First-principles data

We ran PBE+D3 on the (0001) face of ilmenite zinc tin trioxide (thickness t = 18.7 Å) and found that its computed minimum vertical band gap is 1.876 eV. Experiment gives bulk ZnSnO3 (R-3) an optical gap of 3.7 eV (at an unstated temperature, by optical absorption). We ran HSE06@PBE on a 2D sheet of ordered W0.5Mo0.5Se0.5Te1.5 (P2_1/m, No. 11) (2 layers thick) and found that its computed minimum vertical band gap is 1.496 eV. We ran HSE03 on the (100) face of titanium orthosilicate (Cmmm, No. 65) (thickness t = 15.6 Å) and found that its computed minimum vertical band gap is 2.196 eV. We ran HSE06@PBE on the (10-10) face of Ga3Al3As2PSb3 (P31m, No. 157) (thickness t = 12.5 Å) and found that its computed minimum vertical band gap is 1.663 eV. We ran HSE06@PBE on hexagonal lanthanum(III) oxide and found that its computed minimum vertical band gap is 5.891 eV. Measurements on La2O3 (C-form, Ia-3) find an optical gap of 5.6 eV (film, onset of strong absorption, UV absorption edge). We ran HSE06@PBE on the (010) face of ordered Zr0.25Hf0.75O2 (Cmmm, No. 65) (thickness t = 10.4 Å) and found that its computed minimum vertical band gap is 4.727 eV. We ran r2SCAN+D4 on rhombohedral indium sesquioxide and found that its computed minimum vertical band gap is 1.857 eV. In experiments on In2O3 (cubic, Ia-3), the band gap is 2.8 eV (direct). When the (010) face of BaSeS (Cc, No. 9) (thickness t = 7.4 Å) is calculated with PBE+D3, the computed minimum vertical band gap is 0.978 eV. When the (11-20) face of ordered In0.5Ga0.5P (P3m1, No. 156) (thickness t = 8.1 Å) is calculated with r2SCAN, the computed minimum vertical band gap is 2.040 eV. Experiment gives bulk In0.5Ga0.5P (alloy, F-43m) a band gap of 1.85 eV (direct). We ran r2SCAN+rVV10 on lead(II) telluride (Fm-3m, No. 225) and found that its computed minimum vertical band gap is 1.015 eV. As measured, PbTe (Fm-3m) has a smallest direct gap of 0.32 eV (rocksalt, 300 K). When a sheet of Sn3GeSe8 (P2/m) (2 layers) is calculated with HSE06@PBE, the computed minimum vertical band gap is 1.106 eV. We ran SCAN on the (11-20) surface of Al2GaAs3 (P3m1) (6.0 Å film) and found that its computed minimum vertical band gap is 0.668 eV. We ran HSE06@PBE on the (11-20) face of AlBN2 (R3m, No. 160) (thickness t = 5.7 Å) and found that its computed minimum vertical band gap is 4.149 eV. We ran PBE0@PBE on the (0001) face of tripotassium phosphide (P6_3/mmc, No. 194) (thickness t = 9.7 Å) and found that its computed minimum vertical band gap is 1.742 eV. We ran PBE0@PBE on the (110) face of rock-salt calcia (Fm-3m, No. 225) (thickness t = 13.7 Å) and found that its computed minimum vertical band gap is 4.351 eV. Measurements on bulk CaO (NaCl type, Fm-3m) find a smallest direct gap of 6.88 eV (single crystal, 2 K, direct gap at X point). We ran HSE06+D3(BJ) on the (11-20) face of ordered Cd0.5Zn0.5S (P3m1, No. 156) (thickness t = 5.9 Å) and found that its computed minimum vertical band gap is 3.422 eV.